{"formula": "ZrTaV₆", "sg": "Amm2", "xc": "HSE06", "ΔH_f [eV per atom]": 0.1}
{"formula": "RbMg₄Sb₃", "sg": "P4/mmm", "xc": "PBE0", "remark": "without LO-TO splitting", "top zone-centre optical mode [cm-1]": 284}
{"formula": "HgAsN", "sg": "P3m1", "xc": "RPA@r2SCAN", "remark": "doubtful: it includes the strain energy of another functional's geometry", "ΔH_f [eV per atom]": 0.5}
{"formula": "NiPt3O8", "sg": "P-3m1", "xc": "r²SCAN", "average electron effective mass [mₑ]": 1.93}
{"formula": "Sc₃WHf₃N₈", "sg": "R-3m", "xc": "MACE-MPA-0 (machine-learned potential)", "remark": "without LO-TO splitting", "top zone-centre optical mode [cm-1]": 571}
{"formula": "V₃Ag", "sg": "Pm-3m", "xc": "PBEsol", "DOS within ~0.2 eV of E_F [states/eV per atom]": 1.639, "mean carrier speed at the Fermi energy [10⁵ m/s]": 2.418}
{"formula": "NaPdAu3C6N6", "sg": "P312", "xc": "LDA", "calculated energy gap [eV]": 0.0}
{"formula": "cobalt mononitride (CoN)", "sg": "P6₃mc", "xc": "HSE06", "calculated energy gap [eV]": 0.0}
{"formula": "MnNF", "sg": "Pmn2₁", "xc": "MACE-MPA-0 (machine-learned potential)", "V/N [Å³ per atom]": 12}
{"formula": "Co₅Ni", "sg": "Cmmm", "case": "-0.8% uniaxial strain along [100]", "xc": "PBEsol+DMFT", "maximum long-time d-shell magnetic moment in the paramagnetic phase [Bohr magnetons]": 0.931, "largest equal-time local magnetic moment of any d shell [Bohr magnetons]": 1.660, "quasiparticle mass renormalization": 2.475}
{"formula": "ZrTa₄Mo", "sg": "Amm2", "case": "+1.5% biaxial strain in the (010) plane", "xc": "r²SCAN", "DOS within ~0.2 eV of E_F [states/eV per atom]": 1.266, "energy relative to the unstrained structure [meV per atom]": 5.290, "average in-plane stress (σ_xx + σ_yy)/2 (tensile > 0) [GPa]": 2.923}
{"formula": "YHf₂Al₄", "sg": "I4/mmm", "xc": "HSE06", "remark": "doubtful: it includes the strain energy of another functional's geometry", "ΔH_f [eV per atom]": -0.5}
{"formula": "zinc blende beryllium selenide", "xc": "PBEsol", "V/N [Å³ per atom]": 17}
{"formula": "V₂Ti₂O₇", "sg": "C2/m", "xc": "r²SCAN", "V/N [Å³ per atom]": 12}
{"formula": "ordered Hg₀.₅Zn₀.₅Te", "sg": "P3m1", "xc": "LDA", "V/N [Å³ per atom]": 30}
{"formula": "CaCoCu₄O₆", "sg": "Pmm2", "xc": "PET-OMat-S (machine-learned potential)", "isotropic shear modulus μ (Hill approximation) [GPa]": 31.15, "VRH Young's modulus [GPa]": 83.21, "Poisson's ratio (Voigt–Reuss–Hill average)": 0.336, "longitudinal wave velocity of the polycrystalline aggregate [km/s]": 4.824, "polycrystalline shear wave velocity [km/s]": 2.398, "elastic Debye temperature θ_D [K]": 355.2}
{"formula": "SbGaO₃", "sg": "R3m", "xc": "HSE06", "ΔH_f [eV per atom]": -1.5}
{"formula": "Cd₂LuSbO₆", "sg": "C2/m", "case": "on the lattice of Ca2LuSbO6", "xc": "r²SCAN", "calculated E_g (direct) [eV]": 2.029}
{"formula": "Li₇Mn₅O₁₂", "sg": "P2/m", "case": "-3% biaxial strain in the (100) plane", "xc": "optB86b-vdW", "magnetic moment per atom [μB per atom]": 0.5}
{"formula": "CeCuHf2N4", "sg": "Cmcm", "case": "+0.8% biaxial strain in the (001) plane", "xc": "PBEsol", "DOS within ~0.4 eV of E_F [states/eV per atom]": 0.923, "spin polarisation in the vicinity of the Fermi level [%]": 40.19, "maximum local spin moment [Bohr magnetons]": 0.371, "energy relative to the unstrained structure [meV per atom]": 2.425, "average in-plane stress (σ_xx + σ_yy)/2 (tensile > 0) [GPa]": 3.946}
{"formula": "Fe5Co3PtNi", "sg": "P4mm", "xc": "PBEsol", "remark": "doubtful", "magnetic moment per atom [μB per atom]": 1.9}
{"formula": "Ti₂CSi", "sg": "P6₃/mmc", "xc": "r²SCAN", "remark": "doubtful", "DOS within ~0.2 eV of E_F [states/eV per atom]": 0.363}
{"formula": "antimony trisulfide (Sb₂S₃)", "sg": "P2₁/m", "xc": "r2SCAN+D4", "V/N [Å³ per atom]": 25, "expt.": "Sb2S3 (Pnma): volume 24.22 Å³/atom (128 K, diffraction)"}
{"formula": "CdMnOS", "sg": "Pmmn", "case": "spins parallel", "xc": "WC", "calculated energy gap [eV]": 0.0}
{"formula": "ScB₄Sb₅", "sg": "I-4", "xc": "mBJ", "directionally averaged hole effective mass (harmonic mean) [mₑ]": 0.482}
{"formula": "RhCu₁₁", "sg": "C2/m", "xc": "HSE06", "DOS within ~0.4 eV of E_F [states/eV per atom]": 0.276}
{"formula": "Mo₃Rh", "sg": "Pm-3n", "case": "+1.5% biaxial strain in the (110) plane, other dimensions held", "xc": "MACE-MPA-0 (machine-learned potential)", "energy relative to the unstrained structure [meV per atom]": 11.70, "average in-plane stress (σ_xx + σ_yy)/2 (tensile > 0) [GPa]": 7.680}
{"formula": "C6H8B2Te4", "sg": "P-1", "case": "at 2 GPa", "xc": "rVV10", "directionally averaged hole effective mass (harmonic mean) [mₑ]": 0.886}
{"formula": "Mn₆NiBi₂", "sg": "P-62m", "xc": "BEEF-vdW", "remark": "not the ground state", "ΔH_f [eV per atom]": 0.3}
{"formula": "MnRuBr₆", "sg": "C2/m", "case": "-2.4% biaxial strain in the (010) plane", "xc": "r2SCAN+rVV10", "DOS within ~0.2 eV of E_F [states/eV per atom]": 0.390, "spin polarisation in the vicinity of the Fermi level [%]": -16.63, "maximum local spin moment [Bohr magnetons]": 4.347, "energy relative to the unstrained structure [meV per atom]": 7.174, "average in-plane stress (σ_xx + σ_yy)/2 (tensile > 0) [GPa]": -1.733}
{"formula": "C4H7BrINTe2", "sg": "Cc", "case": "at 3 GPa", "xc": "PBEsol", "V/N [Å³ per atom]": 13}
{"formula": "C₁₀H₁₀F₆IN₂P", "sg": "C2/m", "xc": "r2SCAN+D3(BJ)", "lattice parameter a [angstrom]": 13.63, "length of lattice vector c [angstrom]": 8.161, "ρ [g cm⁻³]": 2.026, "mean nearest-neighbor separation [angstrom]": 1.263, "lattice angle β of the conventional cell [deg]": 105.6, "expt.": "a = 13.683, b = 6.749, c = 8.405 Å (single crystal, 170 K, single-crystal X-ray diffraction, on the paper's own axes)"}